Computed values

[PBEsol] ordered Cd0.125Zn0.875S0.75Se0.25 (space group #8), As_S defect (site 1 of 6), 1/12 substitution (remark: doubtful): calculated widest band gap in the vicinity of the Fermi level = 1.072 eV
[TM] post-perovskite GeMgO3, In_Ge defect, with 8.33% indium: calculated widest band gap in the vicinity of the Fermi level = 2.849 eV, calculated HOMO-LUMO energy gap ΔEHL = 0.000 eV [experimental value: undoped GeMgO3 (Pbca): optical gap 5.68 eV (polycrystal, 295 K, diffuse reflectance)]
[DD-r2SCANH] potassium phosphide K2P3 (space group #70): calculated widest band gap in the vicinity of the Fermi level = 2.386 eV, calculated HOMO-LUMO energy gap ΔEHL = 2.386 eV
[HSE06@PBE] K4ZnAsP (space group R3m, rhombohedral), Rb substitutional on K (next to 3 As, 6 K and 1 P), on 1 of 16 sublattice sites: calculated widest band gap in the vicinity of the Fermi level = 1.484 eV, calculated HOMO-LUMO energy gap ΔEHL = 1.484 eV
[HSE06] ordered In0.25Ga0.5Al0.25Sb (space group #5): calculated widest band gap in the vicinity of the Fermi level = 0.767 eV, calculated HOMO-LUMO energy gap ΔEHL = 0.767 eV
[HSE06] ordered CdSe0.125Te0.875 (space group #156), P_Te defect (site 1 of 7), 1/21 substitution (remark: doubtful): calculated widest band gap in the vicinity of the Fermi level = 1.282 eV
[WC] zinc titanium oxide Zn2TiO4 (space group #95): calculated widest band gap in the vicinity of the Fermi level = 2.400 eV, calculated HOMO-LUMO energy gap ΔEHL = 2.400 eV [experimental value: Zn2TiO4 (cubic inverse spinel, Fd-3m): optical gap 3.44 eV (direct Tauc plot, phase assigned within multiphase powder, diffuse reflectance Tauc plot)]
[PBEsol] gallium aluminum nitride Ga4Al3N7 (space group #8): calculated widest band gap in the vicinity of the Fermi level = 2.588 eV, calculated HOMO-LUMO energy gap ΔEHL = 2.588 eV